Crystal & Symmetry & System & Method & Remark & Result & experiment \\
\hline
In$_3$P$_2$As & P$\bar{3}$m1, no. 164 & +0.5% [0001] uniaxial strain & DFT (PBEsol) & - & mean atomic volume 21.1 Å³ per atom & - \\
Hg$_3$STe$_2$ & P3m1, no. 156 & - & HSE06 hybrid DFT & - & theoretical band gap 0.00 eV & - \\
PtSiGe & Pmn2$_1$, no. 31 & - & TPSS & - & ΔE$_f$ -0.37 eV atom⁻¹ & - \\
AgAsSe & P$\bar{3}$m1, no. 164 & lattice parameters set to CuAsSe values & r2SCAN meta-GGA & - & mean nearest-neighbor separation 2.343 angstrom; mean bond length between the Ag site and its 4 nearest neighbours 2.407 angstrom & - \\
TaTiC & Cm & - & DFT (PBEsol) & without LO-TO splitting & maximum zone-center phonon frequency (no LO-TO splitting) 709 cm^-1 & - \\
ScNbO4 & C2/c & - & SevenNet-0 (machine-learned potential) & - & ΔE$_f$ -3.01 eV atom⁻¹ & - \\
Ni2GaZn & P63/mmc & - & HISS & - & electronic DOS in a window of about ±0.2 eV centered on the Fermi energy 0.424 states/eV per atom & - \\
CaYPt$_2$ & P4/mmm, no. 123 & - & rSCAN & - & electronic DOS in a window of about ±0.2 eV centered on the Fermi energy 0.414 states/eV per atom; Fermi-surface average of v$_F$ 7.220 10⁵ m/s & - \\
Sn$_4$Ge$_7$Si & P3m1, no. 156 & - & GAM & doubtful: it includes the strain energy of another functional's geometry & ΔE$_f$ 0.16 eV atom⁻¹ & - \\
MgPb4Se2Te3 & R3m & - & OFR2 & - & theoretical band gap 0.72 eV & - \\
BaIn$_2$Sb & P4mm, no. 99 & - & PET-OMat-S (machine-learned potential) & - & bulk modulus B$_0$ 22 GPa & - \\
Cs3Rb2AuSb2 & R-3m & - & r2SCAN+D3(BJ)-ATM & - & electron effective mass m* 0.23 m_0 & - \\
BaPbLu$_4$O$_8$ & Amm2, no. 38 & - & MACE-MPA-0 (machine-learned potential) & - & G$_{Hill}$ 51.26 GPa; Hill-averaged Young's modulus 133.6 GPa; largest normal-mode wavenumber at the simulation cell's Brillouin-zone center 562.2 cm^-1; Poisson's ratio (Hill) 0.303; aggregate compressional wave velocity V$_P$ 4.415 km/s; S-wave velocity of the polycrystalline material 2.346 km/s & - \\
AuBO$_2$ & Cc, no. 9 & - & MACE-MPA-0 (machine-learned potential) & - & G$_{Hill}$ 16.15 GPa; Hill-averaged Young's modulus 42.74 GPa; Poisson's ratio (Hill) 0.323; aggregate compressional wave velocity V$_P$ 3.153 km/s; S-wave velocity of the polycrystalline material 1.613 km/s; Debye temperature from elastic constants 213.3 K & - \\
Hg$_4$CdS$_5$ & R3m, no. 160 & lattice parameters set to Hg$_4$ZnS$_5$ values & HSE06 hybrid DFT & - & theoretical E$_g$^dir 0.692 eV & - \\
Mo$_2$Si & I4/mcm, no. 140 & +3.6% shear, axes [100] and [001] & r2SCAN meta-GGA & - & mean nearest-neighbor separation 2.499 angstrom; d$_{min}$(Mo–first shell) 2.519 angstrom; longest Mo–neighbour distance in the first coordination sphere 3.163 angstrom & - \\
TiNi4 & I4/m & - & DFT (PBEsol) & - & bulk modulus B$_0$ 214 GPa & - \\
Rb2MgGeTe4 & I-42m & - & PET-OMAD-S (machine-learned potential) & without LO-TO splitting & maximum zone-center phonon frequency (no LO-TO splitting) 263 cm^-1 & - \\
CuMnAs & P4/nmm, no. 129 & -3% equibiaxial strain in (001) & r2SCAN meta-GGA & not the ground state; doubtful: it relaxed to a cell whose proportions differ from the given one's by over 8% & electronic DOS in a window of about ±0.2 eV centered on the Fermi energy 0.447 states/eV per atom; spin polarization near E$_F$ -29.88 %; largest local magnetic moment (spin contribution) 4.097 Bohr magnetons; energy relative to the unstrained structure 9.553 meV/atom; half-trace of the in-plane stress tensor (compression negative) -3.102 GPa & CuMnAs (tetragonal Cu2Sb type, P4/nmm): ordered moment = 3.6 μB (film, for Mn, 300 K, neutron diffraction) \\
BaAu$_2$P$_4$ & Fddd, no. 70 & (010) in-plane biaxial strain of +2%, no out-of-plane cell relaxation & HISS & without LO-TO splitting & maximum zone-center phonon frequency (no LO-TO splitting) 489 cm^-1 & - \\
YBiO$_2$F$_2$ & P$\bar{4}$m2, no. 115 & - & DFT-LDA & - & mean atomic volume 13.3 Å³ per atom & - \\
TaZr3C4 & Pm-3m & on the lattice of TaTi3C4 & DFT (PBEsol) & - & electronic DOS in a window of about ±0.2 eV centered on the Fermi energy 0.218 states/eV per atom & - \\
Hf$_5$Ga$_2$C$_3$ & R$\bar{3}$m, no. 166 & - & r2SCAN meta-GGA & - & electronic DOS in a window of about ±0.2 eV centered on the Fermi energy 0.218 states/eV per atom & - \\
Ca$_2$NiSbO$_6$ & Fm$\bar{3}$m, no. 225 & - & r2SCAN meta-GGA & - & D$_{calc}$ 5.198 g/cm3; mean nearest-neighbor separation 2.064 angstrom; length of lattice vector a 7.695 angstrom; average distance d$_{avg}$ from Ca to the 12 nearest atoms 2.721 angstrom & - \\
Nb$_2$TiMo & F$\bar{4}$3m, no. 216 & - & HSE06 hybrid DFT & - & theoretical band gap 0.00 eV & - \\
AgCuScAlS4 & I-4 & - & r2SCAN meta-GGA & - & ε$_s$ 9.1 & - \\
Ti$_2$Pd$_2$GeSi & R3m, no. 160 & - & HSE06 hybrid DFT & - & D$_{calc}$ 6.750 g/cm3; mean nearest-neighbor separation 2.525 angstrom; length of lattice vector a 4.144 angstrom; lattice parameter c 40.62 angstrom; mean bond length between the Pd site and its 8 nearest neighbours 2.538 angstrom & - \\
AuGeAs$_2$ & C2/m, no. 12 & at a pressure of 20 GPa & r2SCAN+SOC & - & electronic DOS in a window of about ±0.2 eV centered on the Fermi energy 0.304 states/eV per atom & - \\
Ru$_2$NiAl$_3$ & P4/mmm, no. 123 & lattice parameters set to Ru$_2$RhAl$_3$ values & AM05 & - & electronic DOS in a window of about ±0.2 eV centered on the Fermi energy 0.590 states/eV per atom & - \\
CaTaN$_2$ & R$\bar{3}$m, no. 166 & - & r2SCAN meta-GGA & - & mean atomic volume 12.0 Å³ per atom & - \\
Zr$_2$SiGeO$_8$ & I$\bar{4}$m2, no. 119 & +2% equibiaxial strain in (110) & GW (G0W0 from HSE06) & - & theoretical E$_g$^dir 7.424 eV & - \\
Y2AgSn & Amm2 & - & HSE06 hybrid DFT & - & lowest optical-branch frequency at the BZ center (negative for an imaginary mode) 77.55 cm^-1 & - \\